DFT results

Hf2PtGe (P21/m) | r2SCAN-L | theoretical E<sub>g</sub> 0.00 eV
scheelite-type scandium vanadate (I4<sub>1</sub>/a, No. 88), -1% (001) biaxial strain | SevenNet-l3i5 (machine-learned potential) | volume per atom 10.7 A^3/atom; vs lab value: unstrained ScVO4 (I41/amd): volume 11.79 Å³/atom (296 K, diffraction)